{"formula": "ordered Ga₀.₅Al₀.₅As", "sg": "R3m, No. 160", "case": "keeping the GaAlP₂ lattice", "xc": "hybrid DFT (HSE06)", "calculated lowest direct bandgap [eV]": 1.383}
{"formula": "trigonal selenium", "sg": "P3₁21, No. 152", "case": "+1.6% equibiaxial strain in (112̄0)", "xc": "HSE06+D3(BJ)", "calculated lowest direct bandgap [eV]": 1.588, "measured": "unstrained Se (P3221): smallest direct gap 1.95 eV (at an unstated temperature)"}
{"formula": "tetragonal hafnium oxide", "case": "at a pressure of 5 GPa", "xc": "M06-SX", "calculated lowest direct bandgap [eV]": 6.910, "measured": "HfO2 (phase not stated) at ambient pressure: smallest direct gap 5.9 eV"}
{"formula": "ordered Cd₀.₂Zn₀.₈O", "sg": "I4̄m2, No. 119", "xc": "DFT (r2SCAN)", "calculated lowest direct bandgap [eV]": 0.722}
{"formula": "orthorhombic lanthanum lutetium oxide", "case": "+2% equibiaxial strain in (001)", "xc": "hybrid DFT (HSE06)", "calculated lowest direct bandgap [eV]": 6.305, "measured": "unstrained LaLuO3 (perovskite, Pnma): optical gap 5.6 eV"}
{"formula": "GeIBr2", "sg": "C2/m", "case": "at 4 GPa", "xc": "DFT (LDA)", "calculated lowest direct bandgap [eV]": 1.957}
{"formula": "ordered Sc₀.₈₇₅Ga₀.₁₂₅N", "sg": "Cmmm, No. 65", "xc": "hybrid DFT (HSE06)", "calculated lowest direct bandgap [eV]": 1.328}
{"formula": "InAl₂P₃", "sg": "P3m1, No. 156", "xc": "hybrid DFT (HSE06)", "calculated lowest direct bandgap [eV]": 2.767}